LAK run on Ag8GeS6 (Pna21) finished: unit-cell edge length a = 15.609 angstrom, unit-cell edge length b = 7.750 angstrom, unit cell dimension c = 10.905 angstrom; vs experiment: a = 15.147, b = 7.47, c = 10.585 Å (298 K, powder XRD, on the paper's own axes)
revTPSS run on MoI2 (Cmce) (remark: it relaxed far from the starting structure) finished: mean atomic volume = 39.5 Å³/atom; vs experiment: volume 34.64 Å³/atom (diffraction)
revTPSS, Reuss's bound, as under hydrostatic pressure run on Na2Mg(CO3)2 (R-3) finished: bulk elastic modulus = 62 GPa; vs experiment: bulk modulus 71.1 GPa (single crystal, synchrotron single-crystal XRD in a diamond-anvil cell to 13.7 GPa)
PBE+D3 run on Al2Mn3Si3O12 garnet (remark: D3 may have made this false) finished: bulk elastic modulus = 166 GPa; vs experiment: bulk modulus 172.3 GPa (spessartine, from measured single-crystal elastic constants)